Crystal & Symmetry & Case & Functional & Remark & Average volume per atom [Å3/atom] & experimental value \\
\hline
triclinic La$_{18}$Ir$_{3}$CoNi$_{2}$ & P$\bar{1}$ & under an applied pressure of 6 GPa & PBEsol & - & 26.1 & - \\
trigonal Hf$_{3}$ZrSe$_{3}$Te$_{5}$ & P3m1 & under an applied pressure of 1 GPa & optPBE-vdW & - & 28.7 & - \\
In4Al2P3Sb2As & R3 & -1.5% biaxial strain in the (10-10) plane & HSE06 & - & 26.5 & - \\
hexagonal NaTe & P6$_{3}$/mmc & under an applied pressure of 0.5 GPa & PET-OMat-S (machine-learned potential) & doubtful: the cell's symmetry or starting geometry may have kept it from a lower structure & 32.6 & - \\
W2GeSi3 & Cm & - & r2SCAN & - & 13.8 & - \\
monoclinic CdTa$_{2}$O$_{6}$ (cadmium metatantalate) & C2/m & - & PBEsol & - & 13.3 & - \\
IrWO4 & I41md & +1.6% uniaxial strain along [100] & PBEsol & - & 11.1 & - \\
Ca6Cd2N & Fm-3m & -1% biaxial strain in the (111) plane & HSE06 & - & 28.8 & - \\
La6HfSc2 & C2/m & - & PBEsol & - & 29.7 & - \\
rhombohedral Sc$_{2}$SbSe & R$\bar{3}$m & - & PBEsol & - & 22.0 & - \\
cubic GaSe (gallium selenide) & Fm$\bar{3}$m & - & PET-MAD-S 1.6 (machine-learned potential) & - & 20.4 & GaSe (P63/mmc): volume = 24.24 Å³/atom (diffraction) \\
hexagonal Hf$_{5}$Ta & P$\bar{6}$2m & - & PBEsol & - & 20.9 & - \\
monoclinic Al$_{4}$Ta$_{3}$NbO$_{16}$ & C2 & - & PBEsol & - & 10.1 & - \\
Ge4Sn4S2Te5Se & P2/m & +3% biaxial strain in the (001) plane & PET-OMAD-S (machine-learned potential) & - & 26.4 & - \\
monoclinic Ti$_{4}$CoAl$_{3}$ & Cm & (001) biaxial strain, ε = +0.5% & r2SCAN & - & 15.4 & - \\
orthorhombic TiPt$_{3}$Al$_{5}$ & Imm2 & +3% strain applied along the [100] axis & PET-OMAD-S (machine-learned potential) & - & 17.5 & - \\
cubic MgZnAl$_{4}$O$_{8}$ & F$\bar{4}$3m & under an applied pressure of 8 GPa & MACE-MPA-0 (machine-learned potential) & - & 9.4 & - \\
trigonal Hf$_{2}$Sn$_{3}$S$_{6}$Se$_{4}$ & P3m1 & - & SCAN+rVV10 & - & 24.0 & - \\
B2 MnPd & Pm-3m & - & SevenNet-l3i5 (machine-learned potential) & not the ground state & 15.3 & volume = 15.63 Å³/atom (diffraction) \\
tetragonal La$_{2}$YO$_{2}$ & I4/mmm & +1.2% strain applied along the [100] axis & PET-MAD-S 1.6 (machine-learned potential) & - & 28.3 & - \\
orthorhombic Ce$_{5}$P$_{4}$S & Immm & - & PET-OMat-S (machine-learned potential) & - & 24.1 & - \\
NaAu3TiTe4 & P-43m & - & SevenNet-0 (machine-learned potential) & - & 32.0 & - \\
monoclinic In$_{2}$Ti$_{2}$O$_{7}$ & C2/m & (001) biaxial strain, ε = +1% & vdW-DF & - & 14.8 & - \\
monoclinic Li$_{3}$VO$_{4}$ (lithium orthovanadate) & P2/c & -2% strain applied along the [010] axis & HSE06 & - & 8.3 & unstrained Li3VO4 (Pmn21): volume = 10.65 Å³/atom (diffraction) \\